Simulation summary

- Sc2SeS (P63/mmc): MACE-MPA-0 (machine-learned potential) formation energy per atom -1.77 eV/atom
- GaAl₂B₂N₅ (Cm), [001], [010] shear strain component = +1.8%: HSE06 (remark: without LO-TO splitting) highest phonon wavenumber at q = 0 (without LO–TO splitting) 1028 cm-1
- Ag₆Si (C2/m): PBEsol Debye temperature from elastic wave velocities 220.2 K
- ordered In₀.₂Al₀.₈P₀.₆As₀.₄ (Imm2), -3.6% equibiaxial strain in (001), other strain components zero: GFN1-xTB (tight binding) (remark: without LO-TO splitting) highest phonon wavenumber at q = 0 (without LO–TO splitting) 474 cm-1
- chalcopyrite ZGP (I-42d), [100], [001] shear strain component = +3.38%: PBEsol (remark: without LO-TO splitting) highest phonon wavenumber at q = 0 (without LO–TO splitting) 388 cm-1; vs measured: unstrained ZnGeP2 (I-42d): highest zone-centre phonon = 399 cm⁻¹ (optical phonon spectroscopy)
- ordered InAs₀.₄P₀.₆ (R3m): PET-MAD-S 1.6 (machine-learned potential) bulk modulus B 61 GPa
- CsRb₂Au₃Br₆ (C2/m): MS-B86bl (remark: doubtful: it includes the strain energy of another functional's geometry) formation energy per atom -0.98 eV/atom
- AuSn (Pm-3m): LAK (remark: doubtful: it includes the strain energy of another functional's geometry) E − E(P63/mmc) 180.7 meV atom⁻¹
- Nb₆Mo (C2/m): HSE06 volume per atom 17.4 Å³/atom
- Hf₂AlSi₂ (Immm), biaxially strained by +1.6% in the (010) plane: PBEsol (remark: without LO-TO splitting) highest phonon wavenumber at q = 0 (without LO–TO splitting) 452 cm-1
- Y₂AgAuTe (P-6m2): WC volume per atom 25.7 Å³/atom
- HfTa2Pt2S10 (C2/m): HSE06+D3(BJ) mean density of states in a window of roughly ±0.4 eV centred on EF 0.224 states/eV per atom
- Cu₂Au₂Ag (C2/c): BEEF-vdW volume per atom 16.2 Å³/atom
- CaMg₂Bi₂ (P-3m1): HSE06 theoretical minimum direct band gap 1.073 eV
- Pt10CuNi (Imm2): PBEsol mass per unit volume 19.75 g cm⁻³, average nearest-neighbor distance 2.703 Å, cell parameter a 8.149 Å, b lattice parameter 9.111 Å, c 4.696 Å, mean nearest-neighbour (NN) distance of nickel for a coordination number of 12 2.733 Å
- Ag₃TiAl₄ (P4/mmm): r²SCAN volume per atom 16.3 Å³/atom